HSE06 gives NiAlGe (F-43m) (+1.6% uniaxial strain along [110]) a calculated energy band gap of 0.0 eV. r2SCAN+SOC gives AgEuFSe (P4/nmm, #129) (uniaxial strain ε = +2% along [110]) a calculated energy band gap of 0.0 eV. As measured, unstrained AgEuFSe (P4/nmm) has a band gap of 2.11 eV (powder, diffuse reflectance spectroscopy). PBEsol gives CsRbSSb2Te3 (P1, #1) a bulk modulus of 11 GPa. r²SCAN gives GeSi3Sn4 (Cm, #8) a heat of formation of 0.1 eV/atom. rSCAN predicts that BaCO3 (Imm2, #44) (remark: doubtful: it includes the strain energy of another functional's geometry) has a heat of formation of -2.4 eV/atom. Experimentally, BaCO3 (witherite, Pnma) has a formation enthalpy of -1213 kJ/mol, or -2.5144 eV/atom. r²SCAN predicts that Ru2Rh4In5Ga (I4mm) (+3% uniaxial strain along [110]) has a lowest zone-centre optic mode frequency (negative when imaginary) of 65.69 cm^-1. PET-OMAD-S (machine-learned potential) predicts that AgAs2Ga3Se2 (P-4m2, #115) has a heat of formation of -0.3 eV/atom. PBEsol+SOC gives tetragonal C2La a calculated energy band gap of 0.0 eV. Experiment gives it a band gap of 0 eV (a metal, no gap). AFQMC predicts that Na2O4S (I-42m, #121) has a cohesive energy of 4.257 eV/atom. Experimentally, Na2O4S (Fddd) has a cohesive energy of 2877.2 kJ/mol (enthalpy of atomisation at 298.15 K). PBEsol predicts that Mo3Rh5 (Amm2) has a heat of formation of -0.2 eV/atom. HISS predicts that CN (Pnnm, #58) (-1.5% (010) biaxial strain) has a calculated energy band gap of 6.5 eV. HSE06 predicts that AsGeSb3SiZn2 (P1, #1) has a V/N of 27 A^3/atom. MACE-MPA-0 (machine-learned potential) gives B2GaN3 (P3m1, #156) a lowest zone-centre optic mode frequency (negative when imaginary) of 173.7 cm^-1. rev-vdW-DF2 gives AlYSn2 (I4/mmm) (on the lattice of MgYSn2) a calculated energy band gap of 0.0 eV. PET-OMAD-S (machine-learned potential) gives Na3P2SbSr3 (P-62m, #189) a heat of formation of -0.8 eV/atom. PBEsol predicts that AgMgY2 (P4/mmm, #123) has an elastic stiffness coefficient c13 of 40.74 GPa, an elastic stiffness coefficient c33 of 68.44 GPa, an elastic stiffness coefficient c44 of 35.71 GPa, a direction-averaged Drude plasma frequency of 3.121 eV, an ωp (basal plane) of 3.255 eV and a Drude plasma energy ħω_p along the c axis of 2.836 eV.